| Compound | Space group | System | Theory | Remark | Top optical phonon [cm-1] | measured |
|---|---|---|---|---|---|---|
| MgY2Ni2 | Immm, orthorhombic | under 1.5 GPa | PBEsol | without LO-TO splitting | 285 | - |
| MnTe2 | P-3m1, trigonal | - | BEEF-vdW | without LO-TO splitting | 213 | MnTe2 (Pa-3): highest zone-centre phonon 183 cm⁻¹ (single crystal, polarised Raman scattering) |
| W3CrSi2C6 | P3m1, trigonal | - | PBEsol | without LO-TO splitting | 777 | - |
| S | Cmcm, orthorhombic | - | HSE06+D3 | without LO-TO splitting | 771 | S (Fddd): highest zone-centre phonon 477 cm⁻¹ (the highest of the modes with A_g symmetry, below 20 K, by vibrational spectroscopy) |